First-principles data

At the DFT-PBEsol level, the (010) facet of baddeleyite (ZrO2) (slab thickness = 10.4 Å) shows an ionization potential (IP) of 3.61 eV.
At the RPBE+D3 level, Al2PCl (Pmn21) shows a calculated minimum direct band gap of 1.829 eV.
According to DFT-PBE, rocksalt PbS has a calculated band gap of 0.22 eV. In experiments on it, the band gap is 0.29 eV (at 4.2 K, by infrared absorption spectroscopy, on a natural sample).
According to PET-OMat-S (machine-learned potential), a neutral selenium antisite on the sulfur site (site 3 of 3) in Hf3Zr2S3Se7 (P3m1) (45-atom supercell, elemental reference states) (remark: doubtful: it includes the strain energy of another functional's geometry) has a defect formation enthalpy ΔHf of 0.39 eV.
According to DFT-PBEsol, the (001) surface of AgO (I41/a) (4.6 Å film) has a surface formation energy of 1.00 J/m2.
According to DFT-r2SCAN, the Ga2NP (11-20) surface (P3m1) (slab thickness = 7.0 Å) has an electron affinity (EA) of 4.10 eV.
At the DFT-PBE level, zinc on the gallium site in InGaAl2N4 (P-42m) (+1% biaxial strain in the (001) plane, 1/4 doping) (remark: doubtful: it includes the strain energy of another functional's geometry) shows a substitutional energy of 2.26 eV.
At the DFT-PBE level, the SnGeO4 (010) surface (P21/c) (slab thickness = 9.4 Å) shows an electron affinity (EA) of 6.44 eV.
According to BLYP, the bcc Mo (111) surface (slab thickness = 4.5 Å) has a workfunction of 3.14 eV. When it is measured, the work function is 4.3 eV (single crystal, (111) face, thermionic emission).
According to r2SCAN+rVV10, the monoclinic Bi2O3 (010) surface (slab thickness = 8.1 Å) has an electron affinity (EA) of 2.37 eV.
At the DFT-r2SCAN level, the In2GaTe3 (100) surface (Immm) (slab thickness = 8.7 Å) shows a calculated band gap of 0.00 eV.
At the DFT-PBE level, the GeSiO4 (100) surface (Cmmm) (slab thickness = 6.1 Å) shows a surface formation energy of 0.72 J/m2.
At the DFT (LDA) level, the neutral oxygen vacancy in cristobalite SiO2 (P41212) (24-atom simulation cell) shows a mean outward displacement of first-shell atoms from the defect site of -0.281 Å and a largest displacement magnitude among host-lattice atoms of 0.976 Å.
At the HSEsol level, the InTe (101) surface (I4/mcm) (slab thickness = 10.8 Å) (remark: doubtful: the gap is so narrow that the bands may be crossed or inverted) shows a calculated minimum direct band gap of 0.735 eV. Experimentally, bulk InTe (tetragonal TlSe-type, I4/mcm) has a band gap of 0.4 eV (77 K, scanning tunnelling spectroscopy).
At the DFT (LDA) level, an atomically thin sheet of scacchite (MnCl2) (2-layer stack) (remark: not the ground state) shows a net magnetic moment μ of 1.67 μB/atom.
According to PBE+D3, lonsdaleite-type Sn (remark: doubtful) has a near-Fermi-level density of states (DOS, window half-width ≈ 0.2 eV) of 0.052 states/eV per atom.
At the rigid-ion Morse (force field) level, Mg5Zn2O7 (C2/m) (remark: without LO-TO splitting) shows a highest-frequency Γ mode without LO–TO splitting of 658 cm⁻¹.
At the DFT-PBE level, sulfur on the nitrogen site (next to 3 Mg and 2 Sn) in MgSnN2 (P-6m2) (1 of 16 replaced) shows an a-axis lattice constant of 3.764 Å, a c-axis length of 4.545 Å, a mean dopant-site bond length (CN = 5) of 2.440 Å and a relative change in volume per atom of 4.812 %.
According to DFT-PBE, a neutral N interstitial in phi-AgIn2 (I4/mcm) (24-atom cell, Ag-rich) has a defect formation enthalpy ΔHf of 1.69 eV.
At the DFT-r2SCAN level, the SnGeSiN4 (010) surface (P21/m) (slab thickness = 6.3 Å) shows a mean nearest-neighbour (NN) spacing of 1.755 Å, a z_max − z_min of the slab's atomic positions of 5.202 Å and a closest atom–atom distance of 1.619 Å.
According to DFT-PBEsol, the (11-20) surface of TaNb3C4 (R-3m) (7.9 Å film) has a near-Fermi-level density of states (DOS, window half-width ≈ 0.2 eV) of 0.523 states/eV per atom.
At the r2SCAN+D3(BJ) level, InGaS2 (P-3m1) shows an electron effective mass m* of 0.20 m0.
According to revPBE+D3(BJ), the MgZnO2 (010) surface (Pmc21) (slab thickness = 17.0 Å) (remark: doubtful: it includes the strain energy of another functional's geometry) has a surface formation energy of 1.52 J/m2.
According to r2SCAN+rVV10, the MnP-type PtSi (010) surface (slab thickness = 3.6 Å) has a near-Fermi-level density of states (DOS, window half-width ≈ 0.4 eV) of 0.534 states/eV per atom.